GLLB-SC run on rubidium bromide [Fm-3m, no. 225], constrained to the RbCl lattice finished: calculated band gap = 8.66 eV; vs experiment: unstrained RbBr (Fm-3m): band gap 7.7 eV (single crystal)
DFT-PBE run on Si7 Sn3 [Imm2, no. 44], constrained to the Ge3Si7 lattice (remark: doubtful: so small a gap may close between the k-points) finished: calculated band gap = 0.03 eV
HSEsol run on 2H-WSSe [P63mc, no. 186] finished: calculated band gap = 1.31 eV; vs experiment: WSSe (P3m1): optical gap 1.9 eV (film, 1 layer, 0 K, photoluminescence)
rev-vdW-DF2 run on Ga1 In1 N3 Sc1 [I4mm, no. 107] finished: calculated band gap = 0.21 eV
DFT-PBEsol run on Ag1 W4 [Fmmm, no. 69] finished: calculated band gap = 0.00 eV
r²SCAN+rVV10 run on B1 Ba3 O3 P1 [P63/mmc, no. 194] finished: calculated band gap = 1.68 eV
rSCAN run on Ge4 S1 Se1 Te2 [C2/m, no. 12] (remark: doubtful: the gap is so narrow that the bands may be crossed or inverted) finished: calculated band gap = 0.05 eV
PW91 run on CoZnO3 [R-3], -1% uniaxial strain along [0001] finished: calculated band gap = 0.00 eV